Calculations on Ni12Yb2P7 [P-6] with PBE yield a V/N of 12.4 Å³ per atom. Experiment gives it a volume of 12.36 Å³/atom (diffraction). With HSEsol, we obtain for γ-CuCl an isotropic shear modulus of 11.6 GPa, an effective isotropic Young modulus Y of 32.5 GPa, a Poisson's ratio of a randomly oriented polycrystal of 0.403, an elastic tensor component C11 of 64.6 GPa, an elastic tensor component C12 of 51.8 GPa and an elastic tensor component C13 of 51.8 GPa. In experiments on CuCl (F-43m), the shear modulus is 8.9 GPa, the Young's modulus is 24.8 GPa, the Poisson's ratio is 0.396 (zincblende, Hill average from single-crystal stiffnesses, ultrasonic pulse), the C11 is 47 GPa (sphalerite, 300 K) and the C12 is 36.3 GPa (cubic, single crystal, 298 K). Calculations on rutile MgF2 [P42/mnm] with rev-vdW-DF2 (remark: without LO-TO splitting) yield a top zone-centre optical mode of 500 cm-1. Experimentally, it has a highest zone-centre phonon of 515 cm⁻¹ (polarized Raman scattering at room temperature). Calculations on AlTa4C3 MAX phase with PBE+D3 (remark: the same as without the splitting, since it is a metal in PBE+D3) yield a highest zone-center phonon frequency with LO-TO splitting of 727 cm-1. With PBE+D3, we obtain for wurtzite-derived Zn2PN3 a calculated minimum direct band gap of 3.36 eV. With optB88-vdW, we obtain for Al2Ca3Si3O12 [Ia-3d] a P-wave velocity of 9.17 km/s, a transverse sound velocity of 5.37 km/s and a Debye characteristic temperature of 808 K. Experiment gives Al2Ca3Si3O12 (Ia-3d) a longitudinal speed of sound of 9.31 km/s (grossular, 298 K, Voigt-Reuss-Hill average), a transverse speed of sound of 5.453 km/s (grossular garnet, 300 K, isotropic average from elastic moduli) and a Debye temperature of 824 K (grossular garnet, 300 K). With BEEF-vdW, we obtain for α-CsCl [Pm-3m] a long-wavelength transverse optical (TO) phonon frequency of 69.5 cm-1. Experimentally, it has a zone-centre TO phonon of 100 cm⁻¹ (CsCl type, infrared absorption). With PET-MAD, Reuss's bound at 300 K, on a structure that the potential relaxed and DFT didn't, we obtain for cubic Hf3N4 a compression modulus of 213 GPa. Measurements on it find a bulk modulus of 227 GPa (powder, compression measurements). Calculations on orthorhombic ZnSb [Pbca] with B3LYP yield a calculated bandgap energy of 0.82 eV. Experiment gives it a band gap of 0.56 eV (298 K, from conductivity slope or optical absorption edge, not stated which). Calculations on antifluorite Mg2Ge [Fm-3m] (on the r2SCAN+D4 structure) with r²SCAN yield a high-frequency dielectric constant of 12.9. Measurements on it find an electronic permittivity of 13.9. With HSEsol, we obtain for V2Ni3O8 [Cmce] a calculated bandgap energy of 3.87 eV. Measurements on V2Ni3O8 (Cmce) find a band gap of 2.35 eV (Kagome staircase, commensurate antiferromagnetic state, single crystal, 1.6 K, optical absorption). With r2SCAN+rVV10, we obtain for Nb2SnC MAX phase [P63/mmc] a cell parameter a of 3.255 Å and a cell length c of 13.758 Å. Experiment gives it a = 3.227, c = 13.874 Å (synchrotron powder X-ray diffraction). With r2SCAN with independent particles and r2SCAN's gap, we obtain for MgO [Fm-3m] (structure relaxed at the r²SCAN level) a high-frequency dielectric constant of 2.96. In experiments on it, the electronic permittivity is 2.94 (rocksalt). With revPBE, we obtain for monoclinic WCaSr2O6 a cell parameter a of 5.841 Å, a length of lattice vector b of 5.979 Å, a cell length c of 10.188 Å and a ∠(a, c) of 125.20 deg. Measurements on it find a = 5.77, b = 5.854 Å (powder X-ray diffraction, on the paper's own axes). Calculations on K2B4O7 [P-1] with revTPSS yield an E_form of -2.39 eV atom⁻¹. Experimentally, K2B4O7 (phase not stated) has a formation enthalpy of -796.9 kcal/mol (polycrystal, 298 K, solution calorimetry). With optB86b-vdW, we obtain for Li2GeO3 [Cmc2_1] an elastic tensor component C33 of 131 GPa, an elastic tensor component C44 of 51.2 GPa and an elastic tensor component C66 of 36.0 GPa. Calculations on Ca5B3O9F [Cm] with MS2 yield an E_form of -3.05 eV atom⁻¹. With CAM-B3LYP, we obtain for HgTlCl3 [Pnma] (structure from r2SCAN with the rVV10 vdW correction) a calculated bandgap energy of 6.25 eV. When it is measured, the band gap is 2.74 eV (single crystal, 292 K, optical absorption edge). With PBE+D3, we obtain for β-CdP2 a high-frequency dielectric constant of 9.90. When CdP2 (tetragonal) is measured, the electronic permittivity is 7.7 (single crystal, along c, 300 K, infrared reflectivity oscillator fit). With rev-vdW-DF2, we obtain for Ta2Mn3O8 [I4_1/a] a cell parameter a of 11.241 Å and a cell length c of 9.804 Å. Experimentally, it has a = 11.273 Å (tetragonal anion-deficient fluorite-related, 300 K, powder neutron diffraction). Calculations on half-Heusler NiYSb with r2SCAN0 yield an E_form of -1.09 eV atom⁻¹. Calculations on Mo [Im-3m] with PET-MAD, Reuss's bound at 300 K, on a structure that the potential relaxed and DFT didn't yield a compression modulus of 176 GPa. As measured, it has a bulk modulus of 266 GPa (isothermal, piston-cylinder compression). Calculations on Fe2B2O5 [P-1] with HSE06 (remark: in its own antiferromagnetic order) yield a net magnetization of 0.00 Bohr magnetons per atom. Calculations on pyrite-type RhSe2 with B3LYP yield an E_form of -0.40 eV atom⁻¹. Calculations on Pb [Fm-3m] with SCAN yield an isotropic shear modulus of 11.3 GPa, an effective isotropic Young modulus Y of 31.4 GPa, a Poisson's ratio of a randomly oriented polycrystal of 0.385, an elastic tensor component C11 of 53.0 GPa, an elastic tensor component C12 of 42.0 GPa and an elastic tensor component C13 of 42.0 GPa. Experimentally, it has a shear modulus of 5.59 GPa (cast), a Young's modulus of 16 GPa, a Poisson's ratio of 0.43 (approximate), a C11 of 48.3 GPa (fcc, single crystal, 298 K) and a C12 of 42.31 GPa (fcc, single crystal, 296 K, adiabatic). Calculations on 211 MAX phase AlNb2C with PBE yield a V/N of 14.7 Å³ per atom. Calculations on melilite-type CdSr2Ge2OS6 with r2SCAN+rVV10 yield a cell parameter a of 9.609 Å and a cell length c of 6.202 Å. As measured, it has a = 9.592 Å (tetragonal). With vdW-DF-cx, we obtain for Fe2TiO4 [Imma] an isotropic shear modulus of 43.0 GPa, an effective isotropic Young modulus Y of 119 GPa and a Poisson's ratio of a randomly oriented polycrystal of 0.385. With r2SCAN with spin-orbit coupling, we obtain for zinc blende ZnTe (structure from r2SCAN with the rVV10 vdW correction) (remark: by independent particles and with the shift to HSE06's gap) a high-frequency dielectric constant of 7.45. In the lab, it shows an electronic permittivity of 7.28 (sphalerite). Calculations on gamma-CuI [F-43m] with revTPSS yield a P-wave velocity of 3.27 km/s, a transverse sound velocity of 1.58 km/s and a Debye characteristic temperature of 174 K. In experiments on it, the longitudinal speed of sound is 2.797 km/s (zincblende, single crystal, 300 K, Hill average of single-crystal constants, ultrasonic pulse) and the Debye temperature is 181 K (zincblende). With HSE06, we obtain for ZnEu2Ge2OS6 [P-42_1m] a cell parameter a of 9.442 Å and a cell length c of 6.195 Å. Measurements on it find a = 9.397, c = 6.159 Å (powder XRD). Calculations on CsCl-type TlBr [Pm-3m] with SCAN yield an E_form of -0.91 eV atom⁻¹. Experiment gives TlBr (Pm-3m) a formation enthalpy of -172.7 kJ/mol (298 K).